DFT results

Within DFT (r2SCAN), AlInGa2Cu2O8 (space group Pm, no. 6) (remark: doubtful: it includes the strain energy of another functional's geometry) is found to have a formation energy of -1.8 eV/atom.
When PtTe2 (P-3m1) is measured, the formation enthalpy is -14 kcal/mol (298 K). Within MACE-MPA-0 (machine-learned potential), moncheite (PtTe2) is found to have a formation energy of -0.4 eV/atom.
MgTa2O6 (space group P42/mnm) was studied in DFT-PBEsol, where its formation energy equals -3.0 eV/atom.
A two-dimensional structure of 3R-TaS2 (1 monolayer) was studied in MS2 (remark: doubtful: it includes the strain energy of another functional's geometry), where its formation energy equals -1.1 eV/atom.
Cs2Cd2I5Br (space group I4/mmm, no. 139) was studied in DFT (LDA), where its formation energy equals -1.3 eV/atom.
Zn2SnSiO6 (space group R3, no. 146) was studied in DFT (r2SCAN), where its formation energy equals -2.0 eV/atom.
La4Sn2Pb (space group I-42d) was studied in DFT-PBEsol, where its formation energy equals -0.7 eV/atom.
In experiments on LiCoO2 (R-3m), the formation enthalpy is -678.1 kJ/mol (powder, 298 K, high-temperature oxide melt drop solution calorimetry). HT-LiCoO2 was studied in DFT-PBEsol, where its formation energy equals -1.6 eV/atom.
L12 MgAg3 was studied in revPBE (remark: doubtful: it includes the strain energy of another functional's geometry), where its formation energy equals -0.1 eV/atom.
KAu4Ge2 (space group I4/mcm, no. 140) was studied in DFT-PBE, where its formation energy equals -0.1 eV/atom.
A two-dimensional structure of WSSe (space group R3m, no. 160) (1 monolayer) was studied in DFT (LDA) (remark: doubtful: it includes the strain energy of another functional's geometry), where its formation energy equals -0.7 eV/atom.
PdNiGe2 (space group Pmn21, no. 31) was studied in DFT-PBE (remark: doubtful: it includes the strain energy of another functional's geometry), where its formation energy equals -0.3 eV/atom.
Within DFT-PBEsol, InScO3 (space group C2/m, no. 12) is found to have a formation energy of -2.6 eV/atom.
MgAgAs-type YAuPb was studied in revPBE (remark: doubtful: it includes the strain energy of another functional's geometry), where its formation energy equals -0.7 eV/atom.
Within PET-OMat-S (machine-learned potential), a two-dimensional structure of YTe3 (space group Cmcm, no. 63) (1 monolayer) (remark: doubtful: it includes the strain energy of another functional's geometry) is found to have a formation energy of -0.9 eV/atom.
Within DFT (LDA), Ag2CuSn (space group Pmm2) (remark: doubtful: it includes the strain energy of another functional's geometry) is found to have a formation energy of 0.0 eV/atom.